Computed values

## GeNiPd [#156], (0001) plane strained biaxially by -1.6%
DFT (PBEsol) results
remark: doubtful: it relaxed to a cell whose proportions differ from the given one's by over 8%
cell volume per atom: 13.4 Å³/atom

## ordered W0.5Mo0.5O3 [#103], (001) plane strained biaxially by -1.6%
MACE-MPA-0 (machine-learned potential) results
cell volume per atom: 14.1 Å³/atom

## cubic CTi
r2SCAN meta-GGA results
cell volume per atom: 10.2 Å³/atom
lab value: volume 10.13 Å³/atom (diffraction)

## K2GeBr6 [P4/mnc]
DFT (PBE) results
cell volume per atom: 33.3 Å³/atom

## AsNa3 [#225], uniaxial [110] strain of -0.5%
optB88-vdW results
cell volume per atom: 22.5 Å³/atom
lab value: unstrained AsNa3 (P63/mmc): volume 25.17 Å³/atom (diffraction)

## ordered In0.5Ga0.5As [#156], (11-20) plane strained biaxially by +0.75%
r2SCAN meta-GGA results
cell volume per atom: 25.9 Å³/atom

## AsGaInSb [#25]
BLYP results
cell volume per atom: 32.1 Å³/atom

## rock-salt SnSb [Fm-3m], -0.5% uniaxial strain along [001]
r2SCAN meta-GGA results
cell volume per atom: 28.8 Å³/atom
lab value: unstrained SnSb (Fm-3m): volume 28.79 Å³/atom (diffraction)

## In2O6PbZn [#187]
DFT (PBE) results
cell volume per atom: 13.7 Å³/atom

## HfO6Pb2Ti [#123], at 4 GPa
DFT (PBEsol) results
cell volume per atom: 12.8 Å³/atom

## ZrNbMo2 [P2/m]
PET-MAD-S 1.6 (machine-learned potential) results
cell volume per atom: 17.7 Å³/atom

## ordered Si0.5Ge0.5 [#156], at 2 GPa
GFN1-xTB (tight binding) results
cell volume per atom: 22.5 Å³/atom

## GeSi3O8 [P-4], +2.4% biaxial strain in the (001) plane
PET-OMat-S (machine-learned potential) results
cell volume per atom: 16.2 Å³/atom

## ordered Mo0.5W0.5Ge [#4]
PET-OMAD-S (machine-learned potential) results
cell volume per atom: 15.1 Å³/atom

## Cs2F6MnNa [#225]
DFT (PBE) results
cell volume per atom: 17.4 Å³/atom

## Sc5In2N7 [C2/m], +1.6% biaxial strain in the (010) plane
SevenNet-0 (machine-learned potential) results
cell volume per atom: 12.1 Å³/atom

## AlN [Fm-3m]
revPBE results
cell volume per atom: 8.4 Å³/atom
lab value: AlN (P63mc): volume 10.43 Å³/atom (diffraction)

## rock-salt GaN, uniaxial [111] strain of +1.6%
DFT-LDA results
cell volume per atom: 9.2 Å³/atom
lab value: unstrained GaN (P63mc): volume 11.52 Å³/atom (diffraction)

## rock-salt SrSe [Fm-3m]
DFT (PBEsol) results
cell volume per atom: 29.9 Å³/atom
lab value: volume 30.23 Å³/atom (diffraction)

## TaNbTi2Si4 [Pmmm], at 2.5 GPa
PET-OMat-S (machine-learned potential) results
cell volume per atom: 15.2 Å³/atom

## ordered CaBr1.5Cl0.5 [#6], uniaxial [001] strain of +2.4%
r2SCAN meta-GGA results
cell volume per atom: 31.9 Å³/atom

## IrO4Ru [#113], (110) plane strained biaxially by +3%
DFT (PBEsol) results
cell volume per atom: 10.9 Å³/atom

## B6Co21Cr2 [#225]
DFT (PBE) results
cell volume per atom: 9.6 Å³/atom

## Fe5Sc [#191]
SevenNet-l3i5 (machine-learned potential) results
cell volume per atom: 13.3 Å³/atom

## GaO6Sr2Ta [#87], uniaxial [001] strain of -1%
PET-OMat-S (machine-learned potential) results
cell volume per atom: 12.6 Å³/atom
lab value: unstrained GaO6Sr2Ta (I4/m): volume 12.27 Å³/atom (298 K, diffraction)

## Heusler TiRu2Al [Fm-3m]
DFT (PBEsol) results
cell volume per atom: 13.7 Å³/atom

## IrPt3Ni4Si8 [Pm]
DFT (PBEsol) results
cell volume per atom: 13.3 Å³/atom

## 19H-CSi [#156], (0001) plane strained biaxially by -2.4%
CHGNet 0.3.0+D3(BJ) (machine-learned potential) results
cell volume per atom: 10.0 Å³/atom
lab value: unstrained CSi (P3m1): volume 10.34 Å³/atom (diffraction)

## cubic Cl6K2Sn [#225], uniaxial [111] strain of +2%
PET-OMat-S (machine-learned potential) results
cell volume per atom: 30.3 Å³/atom
lab value: unstrained Cl6K2Sn (Fm-3m): volume 27.45 Å³/atom (diffraction)

## CCaNSb [#160]
DFT (PBEsol) results
cell volume per atom: 22.7 Å³/atom

## Ge4Pd2PtRu [#6]
MACE-MPA-0 (machine-learned potential) results
cell volume per atom: 16.2 Å³/atom

## AlAuIrRu [#47], at 9 GPa
DFT (PBEsol) results
cell volume per atom: 13.9 Å³/atom